First-principles data

Q: What does HSE06 give for B5As3S3 (Pna21)?
A: The computed electronic band gap is 2.30 eV.

Task: estimate the PBEsol result for Hf2Y3RbO9 (#11).
Answer: ρ 6.79 g/cm^3 and decomposition energy ΔE_d (compound minus competing phases) 50 meV/atom

Q: What does r²SCAN give for the (100) surface of W2Ge3Si (P-4m2)?
A: The specific surface energy is 2.07 J m⁻².

Q: What does PBEsol give for Y2Mg11Si (P4/nmm)?
A: The bulk modulus B_0 is 44 GPa.

Task: estimate the RPBE result for the (20-21) surface of ScGa3Al2 (P-3m1) (slab: large).
Answer: H adsorption energy (RPBE) 0.03 eV, E_ads of CO (RPBE) -0.78 eV and RPBE adsorption energy of H relative to that of CO 0.81 eV

Task: estimate the r2SCAN+rVV10 result for Ca3SiO6 (#62) (no spin).
Answer: formation enthalpy -3.00 eV atom⁻¹

Q: What does r²SCAN give for the (101) surface of Cu2AsO4 (I41/amd)?
A: The specific surface energy is 0.69 J m⁻².

Task: estimate the r2SCAN+U result for Mo3Ni2Na2O12 (#15).
Answer: net spin moment 0.00 μB/atom

Task: estimate the HSE06 result for Mg2SI2 (#164).
Answer: computed electronic band gap 3.34 eV

Q: What does r²SCAN give for SrGe (P21/c)?
A: The atomic volume is 28.4 Å³ per atom.
Measurements on SrGe (Cmcm) find a volume of 28.46 Å³/atom (diffraction).

Task: estimate the r²SCAN result for Zr2Ge3 (#137) (no spin).
Answer: computed electronic band gap 0.00 eV

Task: estimate the DD-RSH-CAM result for Tm3DyO6 (#73) (remark: 4f levels left out).
Answer: computed electronic band gap 7.01 eV

Task: estimate the r²SCAN result for Mo2SiSe2S4 (#14).
Answer: atomic volume 23.9 Å³ per atom

Task: estimate the r²SCAN result for the point defect Va_O^0 in Ta4Ir4Sr7KO24 (#146).
Answer: total magnetic moment change ΔM upon vacancy formation 1.1 μ_B

Q: What does r²SCAN give for CuErGe (#186)?
A: The atomic volume is 18.2 Å³ per atom.

Task: estimate the r²SCAN result for RhAcSi3 (#12).
Answer: net spin moment 0.00 μB/atom

Q: What does r²SCAN give for VZr2CrN4 (#194)?
A: The computed electronic band gap is 0.00 eV.

Q: What does r2SCAN+rVV10 give for the (110) facet of Pb3Rh4La2 (#64)?
A: The specific surface energy is 1.08 J m⁻².

Task: estimate the r2SCAN+rVV10 result for ordered Hg0.5Cd0.5P2 (#14).
Answer: formation enthalpy -0.08 eV atom⁻¹

Q: What does PBEsol give for TaZnGa2 (Cmmm)?
A: The bulk modulus B_0 is 141 GPa.

Q: What does r²SCAN give for the (013) facet of AlGaZnO4 (#74) (remark: may be polar)?
A: The specific surface energy is 1.73 J m⁻².

Task: estimate the r²SCAN result for KTl3Zn2B4O10 (P1).
Answer: shear modulus G 10 GPa and Young's modulus E 27 GPa

Task: estimate the r²SCAN result for HfAlO3F (#7).
Answer: net spin moment 0.00 μB/atom

Task: estimate the RPBE result for the (111) facet of Rh2Tl2O7 (#227) (slab: large).
Answer: O adsorption energy (RPBE) 2.64 eV

Q: What does r2SCAN+U+rVV10 give for TiVO5H (#62)?
A: The ρ is 3.18 g/cm^3 and the decomposition energy ΔE_d (compound minus competing phases) is 8 meV/atom.

Task: estimate the r2SCAN+U+rVV10 result for CaCu3O4 (Pm-3n).
Answer: formation enthalpy -1.46 eV atom⁻¹

Task: estimate the r2SCAN+rVV10 result for Cd7Ag2S8 (#119).
Answer: formation enthalpy -0.61 eV atom⁻¹

Q: What does r²SCAN give for the point defect Va_Se^0 in CdMgSr2As2Se (#160) (Se-rich)?
A: The energy of formation is 5.11 eV.

Task: estimate the HSE06 result for germanium(IV) oxide (#62).
Answer: formation enthalpy -1.61 eV atom⁻¹
As measured, GeO2 (phase not stated) has a formation enthalpy of -580 kJ/mol (298 K).

Q: What does HSE06 give for AlRbSe2 (#15)?
A: The computed electronic band gap is 3.67 eV.

Task: estimate the r²SCAN result for Sc8Hf2N9 (P-1).
Answer: atomic volume 12.1 Å³ per atom

Q: What does r2SCAN+rVV10 give for Na4Li2PtAs4 (P4/mnc)?
A: The net spin moment is 0.00 μB/atom.